Calculated properties

Sn2NaCsCl6 (space group P4/mmm) by PET-OMat-S (machine-learned potential) -> volume per atom 35.0 Å³/atom
HgCdSTe (space group Pmm2) by PBE -> volume per atom 31.3 Å³/atom
AlZr2C MAX phase by PET-OMat-S (machine-learned potential) -> volume per atom 17.4 Å³/atom
luzonite Ga3AlAs4 by PET-OMAD-S (machine-learned potential) -> volume per atom 22.8 Å³/atom
NiBi (nickel bismuthide) (space group Fm-3m) by MACE-MPA-0 (machine-learned potential) -> volume per atom 20.4 Å³/atom
GeSi3O8 (space group P2/m), (001) plane strained biaxially by -1% by PET-OMat-S (machine-learned potential) -> volume per atom 8.4 Å³/atom
SiH4 (monosilane) (space group Cmcm) by r2SCAN -> volume per atom 7.5 Å³/atom
InN (indium(III) nitride) (space group P63/mmc) by PBE+SOC -> volume per atom 13.8 Å³/atom; vs expt.: InN (P63mc): volume 15.39 Å³/atom (diffraction)
GaIn3Te4 (space group I422), (001) plane strained biaxially by +2.25% by PBEsol -> volume per atom 30.4 Å³/atom
GaInNAs (space group P3m1) by PBE+D3 -> volume per atom 19.5 Å³/atom
CoFeBaAs2 (space group I-4m2), (100) plane strained biaxially by -2.4% by MACE-MPA-0 (machine-learned potential) -> volume per atom 19.2 Å³/atom
beta-MnNi, under uniaxial strain of -1.5% in the [111] direction by revPBE -> volume per atom 12.7 Å³/atom; vs expt.: unstrained MnNi (Pm-3m): volume 13.23 Å³/atom (diffraction)
AgSbS2 (silver antimony sulfide) (space group R3m) by PBEsol -> volume per atom 24.7 Å³/atom; vs expt.: AgSbS2 (C2/c): volume 23.17 Å³/atom (diffraction)
Mo2V2S7Te (space group P3m1), +1% biaxial strain in the (0001) plane by PBE+D3(BJ) -> volume per atom 17.8 Å³/atom
SnSiGe (space group Cm) by GFN1-xTB (tight binding) -> volume per atom 25.8 Å³/atom
V2S2SeTe (space group P3m1) by PBE+D3(BJ) -> volume per atom 18.6 Å³/atom
Zr2Br5Cl3 (space group P1), (010) plane strained biaxially by +2.4% by PET-OMat-S+D3(BJ) (machine-learned potential) -> volume per atom 32.1 Å³/atom
Ga2NAs (space group P3m1), -1% uniaxial strain along [11-20] by MACE-MPA-0 (machine-learned potential) -> volume per atom 17.2 Å³/atom
Ga3AlInSb5 (space group Pm), under uniaxial strain of +3% in the [001] direction by PBEsol -> volume per atom 30.5 Å³/atom
GeSi2N4 (space group Pm), external pressure of 10 GPa by PET-OMat-S (machine-learned potential) -> volume per atom 10.8 Å³/atom
AuSb2 (gold diantimonide) (space group Fm-3m) by PBE -> volume per atom 27.7 Å³/atom; vs expt.: volume 24.57 Å³/atom (diffraction)
Al2PAs (space group R3m), (0001) plane strained biaxially by +1% by GFN1-xTB (tight binding) -> volume per atom 21.8 Å³/atom
Nb2TaC3 (space group P-3m1), (0001) plane strained biaxially by +1.6% by MACE-MPA-0 (machine-learned potential) -> volume per atom 11.6 Å³/atom
MoSSe (space group P3m1) by PET-OMat-S+D3(BJ) (machine-learned potential) -> volume per atom 18.5 Å³/atom